DFT results

Al3Cd4CuBa2 (space group P-4m2, tetragonal) / r2SCAN / near-Fermi-level density of states (DOS, window half-width ≈ 0.2 eV) 0.430 states/eV per atom
AlNaAsH (space group P63mc, hexagonal) / MACE-MPA-0 (machine-learned potential) / C44 15.66 GPa / VRH Poisson's ratio 0.266 / isotropic aggregate VP 4.856 km s⁻¹ / transverse elastic wave velocity in the polycrystal 2.740 km s⁻¹ / elastic Debye temperature θD 340.4 K
InBiSn2Se2S3 (space group Cm, monoclinic) / HSE06 / calculated band-gap energy 0.38 eV
Ga6AlP6Sb (space group R3m) / r2SCAN (remark: doubtful: the gap is so narrow that the bands may be inverted) / electron band mass 0.17 m₀
BiAu2TlCl6 (space group R-3, rhombohedral) / WC / calculated lowest direct band-gap energy E_dir 2.186 eV
NiPt4Fe5 (space group Pmmm, orthorhombic), +3.6% biaxial strain in the (001) plane, other dimensions held / PBEsol / near-Fermi-level density of states (DOS, window half-width ≈ 0.2 eV) 0.715 states/eV per atom / degree of spin polarisation around EF -42.42 % / largest on-site spin moment 3.000 μB / E(ε) − E(0) 51.35 meV atom⁻¹ / ⟨σ∥⟩ (tension positive) 15.98 GPa
SiAs2O7 (space group P63/m, hexagonal) / MACE-MPA-0 (machine-learned potential) (remark: without LO-TO splitting) / maximum zone-center phonon frequency (no LO-TO splitting) 987 1/cm
Cu2Ir4TiZr (space group P4/mmm, tetragonal) / SOGGA11 / near-Fermi-level density of states (DOS, window half-width ≈ 0.4 eV) 0.738 states/eV per atom
Sc2Pt3Pd3 (space group Pmmm) / r2SCAN (remark: doubtful: two programs disagree under PBEsol) / refractive index at a wavelength of 193 nm 1.092
NbTa2Pt2Al4 (space group C222), at 4 GPa / r2SCAN / a 4.821 Å / unit-cell edge length b 8.673 Å / lattice parameter c 6.858 Å / calculated density 11.04 g/cm³ / average nearest-neighbor distance 2.661 Å / average Ta-site bond length (10 nearest neighbors) 2.779 Å
C2H4O2SSe (space group Pc, monoclinic), at 3 GPa / r²SCAN+rVV10+SOC / hole effective mass mh* harmonically averaged over directions 1.257 m₀
CrTaTi4C4 (space group P3m1, trigonal) / PBEsol+DMFT / largest lasting magnetic moment of any d shell in the paramagnetic regime 0.745 μB / largest instantaneous d-shell magnetic moment 2.042 μB / quasiparticle mass enhancement 1.426
scandium oxyfluoride (ScOF) (space group Pmmn, orthorhombic) / DSH / calculated band-gap energy 8.51 eV
Nb6TaZr (space group Amm2, orthorhombic), +3.6% shear strain between [001] and [010] / r²SCAN+SOC / near-Fermi-level density of states (DOS, window half-width ≈ 0.2 eV) 1.429 states/eV per atom
tetragonal RuTa / SCAN / near-Fermi-level density of states (DOS, window half-width ≈ 0.2 eV) 0.893 states/eV per atom / avg. Fermi velocity vF 5.325 10⁵ m/s
ZrHfSiSe6 (space group P3m1, trigonal) / LDA / near-Fermi-level density of states (DOS, window half-width ≈ 0.2 eV) 0.450 states/eV per atom
urea phase IV (CH4N2O), at 1 GPa / RS-DDH / calculated band-gap energy 8.97 eV
AgAlSe2 (space group P3m1) / r2SCAN / cell volume per atom 21.4 Å^3/atom; vs expt.: AgAlSe2 (I-42d): volume = 23.83 Å³/atom (diffraction)
Ac2SeTeF2 (space group P-3m1, trigonal) / HSE06 / cell volume per atom 24.7 Å^3/atom
AgCN (space group R3m) / rev-vdW-DF2 / cell volume per atom 18.2 Å^3/atom
SnHgZn2S4 (space group I-42m), -3% biaxial strain in the (001) plane, other dimensions held / WC / hole effective mass mh* harmonically averaged over directions 1.292 m₀
NbCuO3 (space group P21/c, monoclinic) / PBEsol / bulk modulus B 191 GPa
Ni2Mg2Si3 (space group C2/m, monoclinic) / BLYP / near-Fermi-level density of states (DOS, window half-width ≈ 0.2 eV) 0.293 states/eV per atom
LaNi2GeSb (space group P4/nmm) / PBEsol / cell volume per atom 18.1 Å^3/atom